- ordered GaSe0.5S0.5 [Cm], nanosheet, 2L: vdW-DF-cx computed smallest direct gap 1.938 eV
- LaVO4 (lanthanum vanadate) [P4/nbm], (1 0 0) face, film thickness 11.5 Å: HSE computed smallest direct gap 4.475 eV
- (1 0 0)-oriented FrRb4H5 surface [Immm], film thickness 6.4 Å: HSE computed smallest direct gap 2.583 eV
- ZnSe (zinc(II) selenide) [P42/mnm]: rev-vdW-DF2 computed smallest direct gap 1.296 eV [experiment: ZnSe (F-43m): band gap = 2.7 eV (p-type)]
- (1 0 0)-oriented Ba2SbSnP surface [P21/m], film thickness 7.4 Å: HSE computed smallest direct gap 0.987 eV
- CsY2TlSe4 [P-6m2]: HSE computed smallest direct gap 3.045 eV
- Mg2Zn2Se3Te [Cm], (010) surface, 8.3 Å film: HISS computed smallest direct gap 3.558 eV
- YSeF (yttrium fluoroselenide) [P63/mmc], (11-20) face, film thickness 9.9 Å: HISS computed smallest direct gap 3.561 eV
- (0 1 0)-oriented KTl2Br3 surface [Immm], film thickness 13.1 Å: HSE computed smallest direct gap 3.953 eV
- artroeite (H2PbAlO2F3): HSE computed smallest direct gap 6.103 eV
- (11-20)-oriented Mg2Zn3STe4 surface [R3m], film thickness 6.4 Å: GGA-PBEsol computed smallest direct gap 1.992 eV
- Cu2GeSe3 (copper germanium selenide) [Cmc21], (1 0 0) face, film thickness 11.7 Å: HISS computed smallest direct gap 1.762 eV [experiment: bulk Cu2GeSe3 (Imm2): band gap = 0.8 eV]
- FeP4 (iron tetraphosphide) [C2221], (1 1 0) face, film thickness 8.9 Å: GGA-PBEsol computed smallest direct gap 0.638 eV [experiment: bulk FeP4 (monoclinic, P21/c): band gap = 0.32 eV (300 K, thermal gap, twice the resistivity activation energy, resistivity vs temperature)]
- (0 1 0)-oriented ZrSSe surface [Pnma], film thickness 5.8 Å: TASK computed smallest direct gap 1.354 eV
- (0 1 0)-oriented Rb2ZnAsH surface [P21/m], film thickness 8.4 Å: r²SCAN+SOC computed smallest direct gap 1.371 eV
- RbNbCl6 [R-3m]: HSE computed smallest direct gap 3.442 eV
- In2Ga3As2Sb3 [Imm2], (100) surface, 4.3 Å film: HISS computed smallest direct gap 1.368 eV
- Hf3N4 [R-3m], (10-11) surface, 14.6 Å film: HSE computed smallest direct gap 2.604 eV [experiment: bulk Hf3N4 (I-43d): band gap = 2.05 eV (soft X-ray absorption and emission spectroscopy)]
- LiCaSb [Pnma], (001) surface, 16.4 Å film: HSE computed smallest direct gap 1.211 eV
- (1 0 0)-oriented Ca4BiTe2Br surface [I4/mmm], film thickness 9.4 Å: HISS+SOC computed smallest direct gap 1.744 eV
- RbK2P [Fm-3m]: HSE computed smallest direct gap 1.606 eV
- CaBiO2I [I4mm]: HISS+SOC computed smallest direct gap 2.812 eV
- ordered In0.5Ga0.5Te [P3m1], nanosheet, 1L: HSEsol computed smallest direct gap 2.059 eV
- Cu2CrS4 [P-42m], sheet, 2 layers: r²SCAN+rVV10 computed smallest direct gap 0.697 eV
- (11-20)-oriented Mg2Cd3S4Te surface [R3m], film thickness 8.3 Å: r²SCAN+rVV10 computed smallest direct gap 2.096 eV
- (1 0 0)-oriented BaYNO surface [Pca21], film thickness 10.7 Å: HSE computed smallest direct gap 1.897 eV
- SnGeSSe3 [Cm]: vdW-DF2 (remark: doubtful: the gap is so narrow that the bands may be crossed or inverted) computed smallest direct gap 0.233 eV
- YCuS2 [P212121]: r²SCAN computed smallest direct gap 1.340 eV
- CsSrBr3 (cesium strontium bromide) [R3c], (11-20) face, film thickness 4.2 Å: HSE computed smallest direct gap 5.000 eV
- (1 0 0)-oriented Ca2MgSbBi surface [Cmc21], film thickness 9.4 Å: HSE computed smallest direct gap 0.787 eV
- (11-20)-oriented B2PSb surface [R3m], film thickness 10.4 Å: HSE computed smallest direct gap 1.361 eV
- ordered Zr0.75Ti0.25S2 [R-3m]: rVV10 computed smallest direct gap 0.474 eV